GaNbO4 (C2/m) / hybrid DFT (HSE06) / mean atomic volume 12.4 Å³/atom; vs observed: GaNbO4 (C2): volume 12.59 Å³/atom (diffraction)
NiGeTeO<sub>6</sub> (No. 149) / r2SCAN+U / mean atomic volume 10.6 Å³/atom
Mg<sub>6</sub>Cu<sub>16</sub>Si<sub>7</sub> (No. 225) / DFT-PBEsol / mean atomic volume 13.3 Å³/atom; vs observed: volume 13.63 Å³/atom (diffraction)
Sb<sub>4</sub>(P<sub>2</sub>Se<sub>6</sub>)<sub>3</sub> (No. 14) / r2SCAN+rVV10 / mean atomic volume 26.8 Å³/atom